[B3PW91] GdInSe2 (space group R-3m): net spin moment = 1.75 Bohr magnetons per atom
[HSE06+D3(BJ)] C10H4N2S2 (space group P21/c), +1% biaxial strain in the (010) plane: atomic volume = 12.4 Å3/atom; vs expt.: unstrained C10H4N2S2 (P21/c): volume = 12.86 Å³/atom (293 K, diffraction)
[HSEsol] CTe2 (space group Pbcn), -1.6% biaxial strain in the (001) plane: computed VBM–CBM gap = 1.38 eV
[r2SCAN+D3(BJ)] Ag2TeI6 (space group R-3): formation energy from the elements = -0.44 eV atom⁻¹
[DFT-r2SCAN] Rb3TcO4 (space group I-42m), uniaxially strained by +2% along [100] (remark: doubtful): direction-averaged hole mass m_h (harmonic mean) = 5.587 m_0
[DFT (LDA)] NbRu5Ge4 (space group P4/mmm): electronic DOS in a window of about ±0.2 eV centered on the Fermi energy = 0.422 states/eV per atom
[AM05] Zr4Ti4CdAg3 (space group I4mm), using the Zr4Ti4CuAg3 cell parameters: electronic DOS in a window of about ±0.4 eV centered on the Fermi energy = 0.892 states/eV per atom
[BEEF-vdW] Ag3LaZr2 (space group P4/mmm): min. optical phonon freq. at Γ (imag. as negative) = 63.05 1/cm